Calculations on Cs2GeBr3Cl2I in Cm with HSE06 hybrid DFT yield a volume per atom of 37.3 Å³ per atom. Calculations on Ga substituting for Ge in CrCoGe in P63/mmc (1 in 12) with HSE06 hybrid DFT (remark: doubtful: it includes the strain energy of another functional's geometry) yield a ΔE<sub>sub</sub> of 0.47 eV. Calculations on magnesium germanium nitride (MgGeN<sub>2</sub>) in #14 with HSE06 hybrid DFT yield a calculated lowest direct band-gap energy E<sub>dir</sub> of 3.895 eV. Experiment gives MgGeN2 (Pna21) a band gap of 4.28 eV (film, optical transmittance). Calculations on the (110) surface plane of Ca<sub>5</sub>Mg<sub>4</sub>Y in #123 (10.9 Å slab) with HSEsol (remark: doubtful) yield an average DOS within approximately ±0.2 eV of the Fermi level of 0.798 states/eV per atom.